Benchmark for C6H11NO2 (P21/c)

Volume: calculated: r²SCAN+rVV10 7.61 Å³/atom | measured: 8.22 Å³/atom (173 K, diffraction); 8.05 Å³/atom (150 K, diffraction); 8.11 Å³/atom (293 K, diffraction); 8.26 Å³/atom (293 K, diffraction)